Simulation summary

| Formula | Space group | System | Theory | Remark | Result | expt. |
|---|---|---|---|---|---|---|
| TiCrN2 | P4/mmm | - | DFT-r2SCAN | - | N(E) within ~0.2 eV of E_F 0.309 states/eV per atom; Fermi velocity averaged over the Fermi surface 5.968 10⁵ m/s; spin polarization near the Fermi level -17.04 %; maximum local spin moment 2.678 μ_B | - |
| GeSiTiZr | No. 11 | - | PET-MAD-S 1.6 (machine-learned potential) | - | B_0 126 GPa | - |
| BN | - | zinc replacing boron in a sheet, in-plane biaxial strain ε = +1.6%, substitution fraction 1/16 | DFT-PBEsol | - | lattice parameter a 2.544 Å; distance between the outermost atomic planes 1.221 Å; ⟨d_NN⟩ (dopant site, 3-fold coordination) 1.825 Å; areal strain based on area per atom 0.000 % | - |
| FeSb2(010) surface | No. 58 | film thickness 9.6 Å | WC | doubtful | calculated electronic band gap 0.0 eV | bulk FeSb2 (marcasite, orthorhombic Pnnm): band gap = 0.03 eV (single crystal, four-probe resistivity) |
| Fe4Mn3Pt | No. 123 | - | PET-OMat-S (machine-learned potential) | - | enthalpy of formation 0.1 eV/atom | - |
| KCoO2 | I-4 | - | DFT-PBE | - | lattice parameter a 5.764 Å; lattice parameter c 7.278 Å | - |
| MnSe6Zn5 | No. 25 | tellurium replacing selenium (site 4 of 4), 1/12 substitution | optB88-vdW+U | - | total spin moment per cell 9.998 μ_B; maximum local spin moment 4.511 μ_B | - |
| LiAgTa2O6 | R3 | neutral Ag vacancy, 40-atom cell | DFT-PBEsol | - | average outward movement of the atoms coordinating the defect site -0.015 Å; maximum host-atom displacement 0.142 Å | - |
| ordered Ga0.5Al0.5Sb(11-20) surface | No. 160 | film thickness 6.6 Å | PBEsol+D3 | - | VBM depth below vacuum 4.7 eV | - |
| HfS3SeZr | No. 156 | phosphorus replacing sulfur (site 1 of 3), 1/12 substitution | PBE+D3(BJ) | - | lattice parameter a 3.644 Å; lattice parameter c 11.50 Å; ⟨d_NN⟩ (dopant site, 3-fold coordination) 2.575 Å; lattice volume change on a per-atom basis -1.321 % | - |
| AlAs2Ga2N(100) surface | No. 119 | film thickness 3.7 Å | MS2 | - | conduction band minimum below the vacuum level 4.4 eV | - |
| CoRh(11-20) surface | No. 166 | film thickness 7.9 Å | DFT-PBE | - | E_vac − E_F 4.4 eV | - |
| Al3Sc2Ta2 | No. 65 | neutral antisite tantalum on the aluminum sublattice, periodic cell with 28 atoms | optB88-vdW | - | N(E) within ~0.4 eV of E_F 0.665 states/eV per atom | - |
| Co | - | (111)-oriented slab, ≈8 Å thick, Co → Pt substitution at the outermost Co sites | DFT-PBEsol | - | E_vac − E_F 5.5 eV | - |
| Ga3N2P | No. 186 | carbon replacing nitrogen (site 1 of 2), 25% C doping | DFT-r2SCAN | - | N(E) within ~0.4 eV of E_F 0.122 states/eV per atom | - |
| Al3Cd2GaS8 | No. 5 | - | mBJ | doubtful | reciprocal of the direction-averaged inverse hole effective mass 2.437 m0 | - |
| F4K2Pd(001) surface | No. 139 | film thickness 19.2 Å | DFT-PBE | doubtful | N(E) within ~0.2 eV of E_F 0.236 states/eV per atom | - |
| AuCu2(11-20) surface | No. 164 | film thickness 5.4 Å | DFT (LDA) | - | E_vac − E_F 5.1 eV | - |
| Cu | - | (0001)-oriented slab, ≈10 Å thick, Cu → Au substitution at the outermost Cu sites | DFT-PBEsol | - | ⟨d_NN⟩ 2.520 Å | - |
| Ba3HfO9Sn2 | No. 123 | neutral oxygen-site vacancy (site 4 of 4), 30-atom simulation cell, with respect to the elemental phases | DFT-PBEsol | - | ΔE_f 4.3 eV | - |
| O6Pb2TiZr | No. 6 | - | DFT-PBEsol | - | calculated largest energy gap near the Fermi level 2.262 eV; calculated energy gap between occupied and unoccupied states 2.262 eV | - |
| HfTaTe4 | No. 10 | two-dimensional crystal, 4 ML | r2SCAN+rVV10 | - | N(E) within ~0.2 eV of E_F 0.470 states/eV per atom | - |
| O4SiTi | No. 3 | - | DFT-r2SCAN | doubtful | reciprocal of the direction-averaged inverse hole effective mass 2.329 m0 | - |
| Bi3SbTe6 | - | neutral antisite antimony on the bismuth sublattice (site 1 of 3) in a sheet, 20-atom simulation cell, with respect to the elemental phases | PBEsol+D3 | doubtful: it includes the strain energy of another functional's geometry | ΔE_f 0.3 eV | - |
| HfSiO4 | F-43m | (110) surface, 11.7 Å film | DFT-PBEsol | - | VBM depth below vacuum 5.5 eV | - |
| AlNaSi | No. 129 | gallium replacing silicon, 1/8 substitution | optB86b-vdW | doubtful: it includes the strain energy of another functional's geometry | ΔE_sub 0.1 eV | - |
| ScInAlN3 | Cm | - | DFT-HSE06 | - | calculated electronic band gap 3.2 eV | - |
| Janus SSeSn | - | two-dimensional crystal, 3 ML | r2SCAN+rVV10 | doubtful | VBM depth below vacuum 6.7 eV | - |
| Hf2ZrCN2 | Pm | - | PET-OMat-S (machine-learned potential) | - | B_0 240 GPa | - |
| IrRu(11-20) surface | No. 187 | film thickness 6.8 Å | DFT-PBEsol | - | ⟨d_NN⟩ 2.576 Å; film thickness (nucleus to nucleus) 5.150 Å; shortest interatomic distance 2.570 Å | - |
| stishovite (O2Si) | No. 136 | neutral oxygen-site vacancy, +1.2% biaxial (001) strain, 24-atom supercell, Si-rich conditions | DFT-PBE | - | ΔE_f 2.3 eV | - |
| Hf2TiVN4 | P2/m | Sn substituting for V, 1 in 4 | MACE-MPA-0 (machine-learned potential) | - | ΔE_sub 4.8 eV | - |